Simulation summary

Within GGA-PBEsol, SnWO5 (Pmn21) (-4.5% biaxial strain in the (010) plane, other dimensions held) is found to have a computed band gap Eg of 0.97 eV. Rb3BrI2 (P-3m1) was studied in MACE-MPA-0 (machine-learned potential), where its shear modulus (VRH average) equals 4.95 GPa, its Young's modulus (Voigt–Reuss–Hill average) equals 12.81 GPa, its C11 equals 16.45 GPa, its C12 equals 6.38 GPa, its C13 equals 8.23 GPa and its C33 equals 15.26 GPa. Ru5Rh (C2/m) (ε_biax = +1.6% in the (001) plane) was studied in r2SCAN meta-GGA, where its lattice constant a equals 14.16 Å, its b lattice parameter equals 2.723 Å, its c lattice constant equals 4.622 Å, its ρ equals 12.05 g cm⁻³, its mean nearest-neighbour distance equals 2.662 Å and its minimum first-shell coordination distance d_min of Rh equals 2.682 Å. Within PET-OMat-S (machine-learned potential), Sn4CuAu3 (P-3m1) (ε_biax = -1% in the (0001) plane) is found to have a mean atomic volume of 22.5 Å³/atom. ZrGeSi2O8 (I-4) was studied in DFT-LDA, where its computed lowest direct band-gap energy E_dir equals 2.256 eV. zinc-blende GeC was studied in r2SCAN meta-GGA, where its conduction-band effective mass equals 0.32 m₀. Within GFN1-xTB (tight binding), W4S5Se3 (P3m1) (remark: doubtful) is found to have a conduction-band effective mass of 0.87 m₀. BaPbTi2O6 (Pmm2) was studied in HSE06 hybrid DFT, where its computed band gap Eg equals 3.27 eV. Within rigid-ion Morse (force field), ZrGeO4 (I-4m2) (remark: doubtful: it relaxed to a cell whose proportions differ from the given one's by over 8%) is found to have a shear modulus (VRH average) of 82.69 GPa, a Young's modulus (Voigt–Reuss–Hill average) of 220.1 GPa, a C11 of 437.2 GPa, a C12 of 125.3 GPa, a C13 of 143.6 GPa and a C33 of 285.5 GPa. Within PET-OMAD-S (machine-learned potential), TiSSe (P-6m2) (ordered P-6m2 structure with 50% unlike-atom pairs) (remark: doubtful: it includes the strain energy of another functional's geometry) is found to have a ΔEf of -1.11 eV per atom. Mg7Ta (Fm-3m) (uniaxial ε_[001] = +3%, ε⊥ = 0) was studied in GGA-PBE (remark: doubtful), where its density of states within about 0.2 eV of the Fermi energy equals 0.422 states/eV per atom. BaGa2As2 (P2_1/c) (at p = 3 GPa) was studied in GGA-PBEsol (remark: doubtful: the k-points may have missed a band edge, or a crossing of bands), where its computed band gap Eg equals 1.14 eV. Within rigid-ion Morse (force field), MnO (R-3m) ((0001) in-plane biaxial strain of -1.5%, no out-of-plane cell relaxation) (remark: doubtful) is found to have an E_strain of 4.915 meV/atom and an average of the two in-plane principal stresses (tension taken as positive) of -4.969 GPa. Within HSE06@PBE, Mg2Cd3STe4 (Cm) (-2.4% uniaxial strain along [010]) is found to have a computed band gap Eg of 1.70 eV. CdAlS2Cl (P2/m) (at p = 4.5 GPa) was studied in r2SCAN meta-GGA, where its lattice constant a equals 4.129 Å, its b lattice parameter equals 3.401 Å, its c lattice constant equals 7.651 Å, its ρ equals 3.766 g cm⁻³, its mean nearest-neighbour distance equals 2.407 Å and its minimum first-shell coordination distance d_min of S equals 2.290 Å. Within GGA-PBE, Lu3PbS4 (Pm-3m) is found to have a ρ of 8.334 g cm⁻³, a mean nearest-neighbour distance of 2.777 Å, a lattice constant a of 5.555 Å and an average Pb-site bond length (6 nearest neighbors) of 2.777 Å. Within r2SCAN meta-GGA, Mn2AlAs3 (P-6m2) (at p = 6 GPa) (remark: doubtful: the run may have ended in a false, metastable or unconverged electronic or spin state) is found to have a density of states within about 0.2 eV of the Fermi energy of 0.376 states/eV per atom, a spin polarization near the Fermi level of 22.64 % and a maximum spin magnetic moment on a single atom of 3.292 Bohr magnetons. Within GGA-PBEsol, orthorhombic ZnGeN2 (Pna2_1) is found to have a mean atomic volume of 11.4 Å³/atom. In the lab, it shows a volume of 11.40 Å³/atom (diffraction). Within HSE06@PBE, GaAl3AsSb3 (Cm) (ε_biax = -2% in the (100) plane) is found to have a computed band gap Eg of 1.21 eV. Within GGA-PBE, Na2LiS3 (Amm2) is found to have a conduction-band effective mass of 0.35 m₀. Within PBE0@PBE, InGaAl2O6 (Cm) (+1.5% biaxial strain in the (010) plane) is found to have a computed band gap Eg of 5.04 eV. HfGeSi2O8 (Pmmm) (+1.2% uniaxial strain along [100]) was studied in GGA-PBE, where its lattice constant a equals 2.915 Å, its b lattice parameter equals 6.357 Å, its c lattice constant equals 6.351 Å, its ρ equals 6.142 g cm⁻³, its mean nearest-neighbour distance equals 1.865 Å and its minimum first-shell coordination distance d_min of Ge equals 1.823 Å. Sr2HfSnO6 (C2/m) was studied in GGA-PBEsol, where its ΔEf equals -2.94 eV per atom. orthorhombic tridymite (SiO2) (C222_1) (uniaxial ε_[100] = +1.6%, ε⊥ = 0) was studied in r2SCAN meta-GGA (remark: without LO-TO splitting), where its highest phonon wavenumber at q = 0 (without LO–TO splitting) equals 1263 cm⁻¹. Measurements on unstrained SiO2 (P42/mnm) find a highest zone-centre phonon of 966.2 cm⁻¹ (Raman).